Formula	Space group	System	Functional	Volume [Å3/atom]	experimental value
Co2PdFe9	P4/mmm, #123	-	EAM (force field)	11.8	-
Ag2HgGeSe4	Pmn2_1, #31	-	GGA-PBEsol	25.8	-
Al4PAs3	Amm2	-	GFN1-xTB (tight binding)	21.5	-
AgAuNiSn	P3m1, #156	-	MACE-MPA-0 (machine-learned potential)	18.4	-
MgPb3Sn2Se6	P3m1, #156	[11-20] axis strained uniaxially by +2%	r²SCAN	27.5	-
C12H10Cl2HgN2O4	P-1, #2	at a pressure of 1 GPa	r2SCAN+D3(BJ)	10.4	C12H10Cl2HgN2O4 (P-1) at ambient pressure: volume 11.63 Å³/atom (298 K, diffraction)
antiferrodistortive strontium titanium oxide	-	under biaxial strain of -3% in the (001) plane	MACE-MPA-0 (machine-learned potential)	11.8	unstrained SrTiO3 (I4/mcm): volume 11.84 Å³/atom (diffraction)
BaRhO6Br	P312, #149	-	GGA-PBEsol	14.5	-